- In4AlP2Sb3 (Imm2): HISS+SOC calculated energy gap 0.8 eV
- Cs4TlCl5 (I4): hybrid DFT (HSE06) calculated energy gap 5.3 eV
- TiWRu3Co3 (P-4m2), Mg substituting for Ti, 1 in 4: r2SCAN+rVV10+SOC substitutional energy 2.3 eV
- La2Ir3PtSn4 (P-4m2), neutral Sn vacancy (site 2 of 3), 30-atom cell: DFT (r2SCAN) average outward relaxation of the first-neighbor shell around the defect -0.026 Å, maximum host-atom displacement 0.179 Å
- GeAsSe (C2/m): rVV10 mean atomic volume 26 Å³/atom [lab value: GeAsSe (Pnna): volume = 24.94 Å³/atom (diffraction)]
- ZrSeTe (P2$_1$/m), two-dimensional crystal, 1-layer slab: HSE06+D3(BJ) conduction band minimum below the vacuum level 4.9 eV
- AuAgCu$_2$ (P4/mmm), neutral point defect v$_{\mathrm{Au}}$, 32 atoms per supercell: TM electronic density of states near the Fermi level (within about 0.4 eV) 0.294 states/eV per atom
- TiV8Mo3 (P3m1), Nb substituting for V (site 1 of 4), 1 in 24: BEEF-vdW (remark: doubtful: it includes the strain energy of another functional's geometry) substitutional energy 0.6 eV
- U$_3$Cu$_4$Ge$_4$ (C2/m): DFT-PBEsol electronic density of states near the Fermi level (within about 0.4 eV) 1.597 states/eV per atom, spin polarization around the Fermi energy 75.21 %, highest spin moment of any atom 1.992 μB
- wurtzite zinc telluride, point defect Nb$_{\mathrm{Zn}}$, on 1 of 18 sublattice sites: DFT-PBEsol (remark: doubtful: the moment doesn't fit the electron count, so bands are partly filled on this k-mesh) total spin moment m$_s$ of the cell 2.75 μB, highest spin moment of any atom 1.695 μB
- Ba$_2$TiRuO$_6$ (Fm-3m): hybrid DFT (HSE06) calculated energy gap 0.0 eV
- InAl2As3 (P1), Ge substituting for In (site 2 of 2), 1 in 4: mBEEF calculated maximum gap around the Fermi energy 0.526 eV, calculated energy of the lowest unoccupied state relative to the highest occupied state 0.000 eV